formula; space group; case; experimental value; functional; remark; result
ordered Ga0.5Al0.5N; No. 160; R3m order with 38% unlike pairs; -; r²SCAN+rVV10; -; theoretical band gap 3.0 eV
GaYN2; No. 141; on the lattice of YAlN2; -; MS2; doubtful; hole mass (harmonic mean over directions) 0.632 m_e
CuLi2Cl3; No. 164; at 3 GPa; -; WC; -; volume 15 Å³/atom
BN; Fmm2; +2.4% uniaxial strain along [100], other dimensions held; -; HSE06; doubtful: it includes the strain energy of another functional's geometry; energy relative to the unstrained cell 22.24 meV/atom
ordered Cd0.5Zn0.5O; No. 156; -3% uniaxial strain along [0001], other dimensions held; -; PBEsol; -; lowest optical phonon at the zone centre (negative if imaginary) 22.85 cm⁻¹
ZnK4P2; No. 166; +4.5% shear strain between [0001] and [1-100]; -; r²SCAN; doubtful; hole mass (harmonic mean over directions) 2.677 m_e
ZrS2; -; sheet; -; GFN1-xTB (tight binding); without LO-TO splitting; top optical phonon 283 cm-1
Co3PtSiGe3; No. 6; -; -; LDA; doubtful: it includes the strain energy of another functional's geometry; energy of formation -0.5 eV/atom
Pt3NiAl4; R3; +3% uniaxial strain along [11-20], other dimensions held; -; PBE; -; "energy relative to the unstrained cell 10.26 meV/atom; uniaxial stress, positive in tension 7.440 GPa"
Mo3S4Te2; -; sheet, +0.8% uniaxial strain along a shortest lattice vector; -; MACE-MPA-0 (machine-learned potential); -; "energy relative to the unstrained cell 0.629 meV/atom; uniaxial stress, positive in tension 0.798 N/m"
AlGa5As6; No. 156; -; -; PET-MAD-S 1.6 (machine-learned potential); -; volume 23 Å³/atom
WS2; -; sheet; -; LDA; -; work function 5.6 eV
Fe2MgO4; No. 141; -0.8% uniaxial strain along [100]; unstrained Fe2MgO4 (P4122): volume 9.98 Å³/atom (diffraction); PET-OMat-S (machine-learned potential); -; volume 11 Å³/atom
CaLu2ZrCu4; R-3m; +0.75% uniaxial strain along [0001]; -; PBE; -; volume 20 Å³/atom
Mn3CdSe4; No. 156; -; -; optB86b-vdW+U; -; "hole mass (harmonic mean over directions) 0.246 m_e; largest spin moment on one atom 4.600 μB"
V5ZrCN5; No. 156; -; -; LDA; -; volume 9 Å³/atom
ScNbO4; P-4m2; at 12 GPa; ScNbO4 (monoclinic wolframite-type, P2/c) at ambient pressure: band gap 4.8 eV (powder, UV-vis diffuse reflectance); HSE06; -; theoretical band gap 3.3 eV
HfZrTa2Se8; P2/m; +1.5% biaxial strain in the (001) plane; -; r²SCAN+D3(BJ); -; "lattice constant a 6.375 Å; lattice constant b 3.659 Å; lattice constant c 12.36 Å; density 7.277 g/cm³; mean distance to the nearest neighbour 2.621 Å; shortest distance from Zr to its first shell of neighbours 2.681 Å"
ordered Hg0.25Cd0.75S; No. 6; at 4.5 GPa; -; PBEsol; -; lowest optical phonon at the zone centre (negative if imaginary) 16.95 cm⁻¹
Mg3YSi2; No. 191; -; -; PET-OMat-S (machine-learned potential); -; "shear modulus (Hill average) 33.46 GPa; Young's modulus (Hill average) 84.50 GPa; elastic constant C11 88.95 GPa; elastic constant C12 34.93 GPa; elastic constant C13 42.15 GPa; elastic constant C33 128.3 GPa"
PbCa3; No. 221; +2% biaxial strain in the (110) plane; -; MS2; doubtful: the average over energy may be far from the value at the Fermi level itself, and can even change the other way; "density of states within about 0.2 eV of the Fermi level 0.385 states/eV per atom; mean Fermi velocity 1.542 10⁵ m/s"
Pa3Sb4; No. 220; +0.5% uniaxial strain along [110]; -; PBEsol; -; volume 26 Å³/atom
Li2ReCl6; No. 148; -; -; LDA; not the ground state; volume 19 Å³/atom
Re2AuNaO8; No. 82; at 6 GPa; -; r²SCAN; doubtful; hole mass (harmonic mean over directions) 4.180 m_e